Calculated properties

Sr3Hf3In2C2 in P-4m2 was studied in r2SCAN, where its lattice parameter a equals 4.828 Å, its lattice constant c equals 9.958 Å, its mass per unit volume equals 7.527 g/cm³ and its average distance from each atom to its closest neighbor equals 2.566 Å.

ErCd in Pm-3m was studied in r2SCAN, where its volume per atom equals 26 Å³ per atom.

Ir4Cd in R-3m (+1.5% biaxial strain parallel to (0001), zero out-of-plane strain) was studied in PBEsol, where its theoretical band gap equals 0.0 eV.

SnSiO4 in Ima2 was studied in LDA (remark: without LO-TO splitting), where its ω_max(Γ) equals 1088 cm⁻¹.

BeLu2P2S in P-6m2 was studied in PBE, where its conduction-band effective mass equals 0.56 m_e.

Within PBE, NbNO in I41md (under 16 GPa) is found to have a static dielectric constant of 53.

Co3NiSi8 in Cmmm ((001)-plane biaxial strain: +1%) was studied in LDA, where its lattice parameter a equals 7.576 Å, its lattice parameter b equals 10.70 Å, its lattice constant c equals 3.707 Å, its mass per unit volume equals 5.088 g/cm³, its average distance from each atom to its closest neighbor equals 2.292 Å and its smallest first-neighbour distance of cobalt equals 2.288 Å.

Within PBE, CaFCl in P63/mmc ((11-20)-plane biaxial strain: -1%) is found to have a volume per atom of 19 Å³ per atom. In experiments on unstrained CaFCl (P4/nmm), the volume is 17.23 Å³/atom (diffraction).

Cu2MnSn in Ama2 was studied in PET-OMat-S (machine-learned potential) (remark: not the ground state; without LO-TO splitting), where its ω_max(Γ) equals 226 cm⁻¹.

Within r2SCAN+D3(BJ), Ag2Bi2SO3 in Imm2 is found to have a conduction-band effective mass of 0.39 m_e.

A 2D sheet of Ge2MoCrTe6 was studied in PBEsol, where its magnetization M equals 0.6 μB/atom.

zirconium thallium carbide MAX phase ((11-20)-plane biaxial strain: +1.5%) was studied in PBEsol, where its density of states within about 0.2 eV of the Fermi energy equals 0.290 states/eV per atom, its E(ε) − E(0) equals 6.266 meV per atom and its mean in-plane stress (negative in compression) equals 3.984 GPa.

AlB3N2As2 in Pmm2 (at 2 GPa) was studied in rev-vdW-DF2, where its volume per atom equals 13 Å³ per atom.

H2HgSiO4 in Pm was studied in HSE06, where its theoretical direct band gap equals 2.729 eV.

Within r2SCAN, GaAl3P4 in Cc is found to have a volume per atom of 20 Å³ per atom.

Within PBE, CaZnPI in R3m (remark: doubtful) is found to have a directionally averaged hole effective mass (harmonic mean) of 0.285 m_e.

Within LDA, Tl2IBr in P4/mmm is found to have a directionally averaged hole effective mass (harmonic mean) of 0.244 m_e, a VRH shear modulus G of 9.45 GPa, a polycrystalline Young's modulus (Hill) of 25.52 GPa, an elastic constant C11 of 42.02 GPa and an elastic constant C12 of 36.11 GPa.

Within PET-OMAD-S (machine-learned potential), In4AlSb5 in Cm is found to have a min. optical phonon freq. at Γ (imag. as negative) of 37.92 cm⁻¹.

Within PBEsol, Pt2Pd2GeSi3 in Pm (uniaxial strain ε = -1.5% along [001]) is found to have a volume per atom of 15 Å³ per atom.

In4TeSeS2 in P3m1 was studied in PBE+D3(BJ), where its volume per atom equals 29 Å³ per atom.

Within PBE, HfTiO2 in R-3m (under 10 GPa) is found to have a theoretical band gap of 0.0 eV.

ZrCrN2 in P-3m1 was studied in PBEsol (remark: not the ground state), where its ΔEf equals -1.0 eV/atom.

Within PBEsol, TiTa2Nb2Ru5 in P4/mmm (under 7.5 GPa) is found to have a density of states within about 0.2 eV of the Fermi energy of 0.886 states/eV per atom.

Within GLLB-SC, a 2D sheet of SbNbC2 (uniaxial ΔL/L0 = -2.4% along the in-plane direction orthogonal to a shortest lattice vector) is found to have a theoretical band gap of 1.3 eV.

In2Al2S3Se in Pm ((010)-plane biaxial strain: +1.5%) was studied in PBEsol (remark: doubtful), where its conduction-band effective mass equals 0.36 m_e.

Within MACE-MPA-0 (machine-learned potential), indium fluoride in Pm-3m ((001)-plane biaxial strain: -3.6%) is found to have an E(ε) − E(0) of 35.90 meV per atom and a mean in-plane stress (negative in compression) of -9.562 GPa.

Within PBE, Au2InSb in P21/m is found to have a mass per unit volume of 11.32 g/cm³, an average distance from each atom to its closest neighbor of 2.838 Å, a lattice parameter a of 5.654 Å, a lattice parameter b of 5.771 Å, a lattice constant c of 5.753 Å and a β angle of the conventional unit cell of 99.86 degrees.

Ta3C2 in P63/mmc was studied in vdW-DF-cx, where its density of states within about 0.2 eV of the Fermi energy equals 0.575 states/eV per atom.

Within r2SCAN, RhCu2Al3 in Fmm2 (under 2.5 GPa) is found to have a distance from copper to the furthest atom in its first coordination sphere of 2.668 Å and a volume change of -1.879 %.

Within HSE06@PBE, a sheet of SnPbSSe (+1.5% biaxial strain in its plane) is found to have a theoretical direct band gap of 1.845 eV.

Within PBE0, WMoSe3Te in P3m1 (-0.75% uniaxial strain along [11-20]) is found to have a theoretical band gap of 1.8 eV.

MgSn2CdS4 in Cmmm (at 2 GPa) was studied in PBE, where its density of states within about 0.2 eV of the Fermi energy equals 0.147 states/eV per atom.